DFT results

Crystal & Symmetry & measured & Method & Volume [Å³ per atom] \\
\hline
SmPtSn & Pnma, No. 62 & - & DFT (r2SCAN) & 22.6 \\
KTa2S4 & Pmm2 & - & r2SCAN+rVV10 & 22.1 \\
Li3TlF6 & R3, No. 146 & - & DFT (r2SCAN) & 10.8 \\
NbB (niobium monoboride) & Fm-3m, No. 225 & NbB (Cmcm): volume 11.39 Å³/atom (diffraction) & DFT (r2SCAN) & 12.2 \\